cubic SrTiO3 [Pm-3m] | r2SCAN0 | calculated minimum vertical band gap 4.720 eV [experiment: smallest direct gap = 3.74 eV (photoelectrolysis quantum efficiency)]
cubic K₃Sb, cell parameters taken from K₃Bi | HSE06 | calculated minimum vertical band gap 1.273 eV [experiment: K3Sb (cubic, Fm-3m): band gap = 1.4 eV (p-type)]
HfZr2TiO8 [I-4] | PBE | calculated minimum vertical band gap 3.475 eV
BiTeCl [P6₃mc], biaxial ε∥ = +1.5%, (0001) plane | PBE+D3(BJ) | calculated minimum vertical band gap 1.098 eV [experiment: BiTeCl (P63mc): band gap = 0.77 eV (an absorption edge that doping may raise slightly, at 5 K, by infrared transmission, on thin flakes)]
Sc3GaO6 [R3], +1.5% biaxial strain in the (11-20) plane | r2SCAN | calculated minimum vertical band gap 4.888 eV
ReNbS₂Te₂, atomically thin sheet, in-plane εxx = εyy = +2.4% | HSE06 | calculated minimum vertical band gap 1.678 eV
AlBNP [P3m1], biaxial ε∥ = -3%, (0001) plane | r2SCAN | calculated minimum vertical band gap 1.673 eV
alpha-CsPbCl₃ | HSE06+D3(BJ) | calculated minimum vertical band gap 2.907 eV
Al4PAs2Sb [Pmm2], +2% biaxial strain in the (001) plane | HSE06@PBE | calculated minimum vertical band gap 1.456 eV
BaF₂ [Pnma], cell parameters taken from PbF₂ | HSE06@PBE | calculated minimum vertical band gap 9.367 eV [experiment: unstrained BaF2 (fluorite, Fm-3m): smallest direct gap = 11.0 eV (single crystal, Γ15-Γ1 interband transition, above exciton peak, reflection spectra)]
Ti₂Pd₂AlP [R3m] | r2SCANh | calculated minimum vertical band gap 1.117 eV
ordered ZnS₀.₅Se₀.₅ [P3m1], under biaxial strain of -4.5% in the (0001) plane, other dimensions fixed | HSE06@PBE | calculated minimum vertical band gap 2.751 eV
VCoSi [F-43m], +3% uniaxial strain along [001], other dimensions held | AM05 | calculated minimum vertical band gap 0.899 eV
HfZrGe₂O₈ [C2/m], +1.5% [010] uniaxial strain, lateral dimensions fixed | PBEsol | calculated minimum vertical band gap 1.209 eV
SiO₂ [P6₅22], under uniaxial strain of +1.5% in the [0001] direction | HSE06 | calculated minimum vertical band gap 7.511 eV [experiment: unstrained SiO2 (P42/mnm): optical gap = 8.75 eV (single crystal, 290 K, optical absorption threshold)]
CSi₂N₄ [P2₁/m], under uniaxial strain of +2% in the [010] direction | HSE06@PBE | calculated minimum vertical band gap 3.616 eV
Cd₂Zn₆S₅Se₃ [P3m1], biaxial ε∥ = +1.5%, (112̄0) plane | mBJ | calculated minimum vertical band gap 2.047 eV
cubic Ba₂BiTaO₆ [Fm3̄m], under uniaxial strain of +0.75% in the [001] direction | HSE06@PBE | calculated minimum vertical band gap 3.851 eV [experiment: Ba2BiTaO6 (R-3): band gap = 3.2 eV (film, 40 nm, optical absorption)]
MgS [P6₃mc], pressure: 3 GPa | PBEsol | calculated minimum vertical band gap 3.552 eV
h-BN, pressure: 3 GPa | rev-vdW-DF2 | calculated minimum vertical band gap 3.233 eV [experiment: BN (hexagonal layered, P63/mmc): smallest direct gap = 6.36 eV (film, 300 K, photocurrent excitation spectroscopy)]
MgHgCd₃S₅ [Cm], cell parameters taken from MgHgZn₃S₅ | PBEsol | calculated minimum vertical band gap 0.906 eV
ScTaO₄ [P4̄m2], cell parameters taken from VTaO₄ | PW91 | calculated minimum vertical band gap 3.079 eV
Hf₃SnO₈ [P4̄m2] | revPBE | calculated minimum vertical band gap 2.440 eV
Zn₂HfSnO₆ [R3], [0001]–[112̄0] shear strain: +4.5% | HSE06@PBE | calculated minimum vertical band gap 4.270 eV